Crystal  Symmetry  Case  Method  Remark  Result  experimental value
Sn3Si  Imm2, #44  under 1.5 GPa pressure  mBJ  doubtful: the gap is so narrow that the bands may be crossed or inverted  theoretical E_g (direct) 0.068 eV  -
MnTiCl6  R-3, #148  +2.25% shear deformation between [11-20] and [0001]  DFT (r2SCAN)  -  theoretical bandgap energy 1.38 eV  -
AgInSe2  R-3m, #166  under uniaxial strain of +2% in the [11-20] direction  PET-OMAD-S (machine-learned potential)  -  mean atomic volume 21.8 Å^3/atom  unstrained AgInSe2 (I-42d): volume = 27.00 Å³/atom (diffraction)
TaSn3S2Se6  P2/m, #10  -  hybrid DFT (HSE06)  doubtful: it includes the strain energy of another functional's geometry  formation energy from the elements -0.47 eV/atom  -
Cu2MnSiSSe3  Cm, #8  same cell size and shape as Cu2CdSiSSe3  hybrid DFT (HSE06)  -  theoretical bandgap energy 1.91 eV  -
KO  Cmce, #64  under uniaxial strain of +1.5% in the [100] direction  PET-MAD-S 1.6+D3(BJ) (machine-learned potential)  -  ΔE vs. the undeformed cell 0.728 meV/atom; σ (uniaxial, tension positive) 0.858 GPa  -
Ca2TeCl2  P-3m1, #164  -  rev-vdW-DF2  doubtful  hole effective mass (harmonic mean over directions) 0.607 m₀  -
InGa4AlN6  P3  -0.5% uniaxial strain along [0001]  HSE06+BSE  -  reflectance at 589 nm 18.26 %; refractive index at a wavelength of 589 nm 2.492  -
La2Lu2In2O  I4/mmm, #139  -  hybrid DFT (HSE06)  -  electronic DOS in a window of about ±0.2 eV centered on the Fermi energy 0.269 states/eV per atom; Hill shear modulus 42.59 GPa; Hill-averaged Young's modulus 104.2 GPa; single-crystal elastic constant C11 125.6 GPa; single-crystal elastic constant C12 50.92 GPa; single-crystal elastic constant C13 27.04 GPa  -
MgCu2O3  Pmmn  -1% uniaxial strain along [100]  PET-OMAD-S (machine-learned potential)  -  mean atomic volume 9.9 Å^3/atom  unstrained MgCu2O3 (Pmmn): volume = 9.94 Å³/atom (diffraction)
In2GaAlN4  Imm2, #44  (001) plane strained biaxially by +2%  hybrid DFT (HSE06)  -  mean atomic volume 13.4 Å^3/atom  -
ZnGeF6  P-31c, #163  -  DFT-PBEsol  -  Hill shear modulus 32.75 GPa; Hill-averaged Young's modulus 77.87 GPa; single-crystal elastic constant C11 69.45 GPa; single-crystal elastic constant C12 14.90 GPa; single-crystal elastic constant C13 27.15 GPa  -
Li2MgF4  Cmmm, #65  -  PET-MAD-S 1.6+D3(BJ) (machine-learned potential)  -  mean atomic volume 9.8 Å^3/atom  -
Cd3Y4Fe2  P2/m, #10  same cell size and shape as Mg3Y4Fe2  hybrid DFT (HSE06)  -  net magnetization 0.48 μ_B/atom  -
Mn2Hf3Si4  C2/m  -  DFT (r2SCAN)  -  formation energy from the elements -0.58 eV/atom  -
NbRh2Co  P4/mmm, #123  -  SevenNet-0 (machine-learned potential)  -  lowest optical-branch frequency at the BZ center (negative for an imaginary mode) 99.38 cm-1  -